DFT results

At the revTPSS, Reuss's bound, as under hydrostatic pressure level, rutile germania shows a bulk modulus of 228 GPa. Measurements on GeO2 (P42/mnm) find a bulk modulus of 257.6 GPa (rutile structure, 298 K, adiabatic).
At the BEEF-vdW level, zircon-type LuPO4 in I41/amd shows a bulk modulus of 134 GPa. In experiments on LuPO4 (I41/amd), the bulk modulus is 184 GPa (powder, high-pressure X-ray diffraction).
According to DFT-HSE06, Cs2W3O9(TeO3) in P63 has a bulk modulus of 51 GPa.
According to r2SCAN0, Reuss's bound, as under hydrostatic pressure, orthorhombic tin monoselenide in Pnma has a bulk modulus of 21 GPa. As measured, it has a bulk modulus of 39.8 GPa (GeS-type orthorhombic (Phase I), powder, 300 K, EOS fit to synchrotron XRD P-V data).
At the revPBE+D3, Reuss's bound, as under hydrostatic pressure level, K2Ca(CO3)2 in R-3m shows a bulk modulus of 40 GPa. As measured, it has a bulk modulus of 48.8 GPa (single crystal, 298 K, single-crystal synchrotron XRD in helium to 6 GPa).
According to DFT-r2SCAN, rock salt europium(II) oxide has a bulk modulus of 105 GPa. Measurements on it find a bulk modulus of 97 GPa (halite, 298 K, isothermal, K' fixed at 4).
At the LDA, Reuss's bound, as under hydrostatic pressure level, 2H-MoSe2 in P63/mmc shows a bulk modulus of 42 GPa. In experiments on it, the bulk modulus is 45.7 GPa (2H, high-pressure X-ray diffraction).
At the vdW-DF2 level, alpha-bismuth(III) selenide shows a bulk modulus of 26 GPa. In the lab, Bi2Se3 (R-3m) shows a bulk modulus of 53 GPa (rhombohedral tetradymite, 300 K, high-pressure powder XRD).
At the RPBE level, α-molybdenum disilicide in I4/mmm shows a bulk modulus of 199 GPa. Measurements on it find a bulk modulus of 191.8 GPa (tetragonal, about 95% dense, 5.991 g/cc).
At the DFT-r2SCAN level, NdScO3 in Pnma shows a bulk modulus of 174 GPa.
At the rev-vdW-DF2 level, NaLiHSiB3O8 in P21/c shows a bulk modulus of 58 GPa.
At the PET-OMAD, Reuss's bound at 300 K, on a structure that the potential relaxed and DFT didn't level, skutterudite cobalt triarsenide shows a bulk modulus of 116 GPa. Experimentally, it has a bulk modulus of 101 GPa (skutterudite).
At the RPA level, α-magnesium bismuthide in P-3m1 (structure relaxed with r2SCAN+rVV10) shows a bulk modulus of 44 GPa. Experiment gives it a bulk modulus of 37 GPa (trigonal CaAl2Si2-type, 300 K, equation of state fit to powder XRD).
According to r2SCAN+D3, chalcopyrite copper indium diselenide in I-42d has a bulk modulus of 64 GPa. In experiments on CuInSe2 (I-42d), the bulk modulus is 48 GPa (chalcopyrite).
At the rev-vdW-DF2 level, zinc-blende CuCl in F-43m shows a bulk modulus of 54 GPa. Experimentally, it has a bulk modulus of 38.1 GPa (powder, high-pressure neutron diffraction).
According to DFT-HSE06, CuSe3Br in Pmna has a bulk modulus of 18 GPa.
According to B3LYP, Reuss's bound, as under hydrostatic pressure, layered LiCoO2 in R-3m has a bulk modulus of 152 GPa. When it is measured, the bulk modulus is 149 GPa.
At the vdW-DF-cx level, euclase (BeAlSiO4(OH)) shows a bulk modulus of 145 GPa. When it is measured, the bulk modulus is 159 GPa (euclase, single crystal, isothermal, pressure derivative assumed 4, static compression).
At the AFQMC, under hydrostatic pressure level, B1 barium sulphide (structure relaxed with r2SCAN+rVV10) (remark: in a supercell of 8 atoms, carried to the infinite crystal by the RPA) shows a bulk modulus of 46 GPa. When it is measured, the bulk modulus is 55.1 GPa (powder, isothermal, pressure derivative assumed 5.5, static compression).
At the BEEF-vdW level, ulexite (NaCaB5O6(OH)6·5H2O) shows a bulk modulus of 26 GPa.
According to DFT (LDA), calcite calcium carbonate has a bulk modulus of 92 GPa. Measurements on CaCO3 (R-3c) find a bulk modulus of 74 GPa (calcite).
According to HSEsol, clinopyroxene LiCrGe2O6 in P21/c has a bulk modulus of 115 GPa.
According to PET-OMAD, Reuss's bound at 300 K, on a structure that the potential relaxed and DFT didn't, sillenite-type bismuth silicon oxide has a bulk modulus of 57 GPa. In the lab, Bi12SiO20 (I23) shows a bulk modulus of 63 GPa (powder, synchrotron X-ray diffraction under pressure).
According to r2SCAN0, alpha-titanium silicocarbide has a bulk modulus of 212 GPa. Measurements on Ti3SiC2 (P63/mmc) find a bulk modulus of 185.6 GPa (polycrystal, 298 K, resonant ultrasound spectroscopy).
According to r2SCAN0, half-Heusler ZrCoSb in F-43m has a bulk modulus of 160 GPa. Measurements on it find a bulk modulus of 135 GPa.
According to vdW-DF2, alpha-quartz-type gallium orthoarsenate has a bulk modulus of 38 GPa.
At the MS2 level, yttrium orthoaluminate perovskite shows a bulk modulus of 207 GPa. In experiments on it, the bulk modulus is 200.4 GPa.
According to DFT-r2SCAN, Cu6Sn5 intermetallic in C2/c has a bulk modulus of 94 GPa. Measurements on it find a bulk modulus of 84.4 GPa (ultrasonic pulse-echo).
According to r2SCANh, samarium orthoaluminate perovskite has a bulk modulus of 204 GPa. Experimentally, it has a bulk modulus of 198 GPa (orthorhombic perovskite, Brillouin scattering).
At the optB88-vdW, Reuss's bound, as under hydrostatic pressure level, orthorhombic cesium lead tribromide (remark: it relaxed far from the starting structure) shows a bulk modulus of 16 GPa. Measurements on it find a bulk modulus of 17.5 GPa (orthorhombic perovskite, 300 K, high-pressure synchrotron powder XRD).
At the vdW-DF2 level, spinel CdCr2Se4 in Fd-3m shows a bulk modulus of 56 GPa. Experiment gives CdCr2Se4 (Fd-3m) a bulk modulus of 81 GPa (powder, 300 K, synchrotron XRD in helium).
At the BLYP level, layered perovskite distrontium ruthenate in I4/mmm shows a bulk modulus of 123 GPa.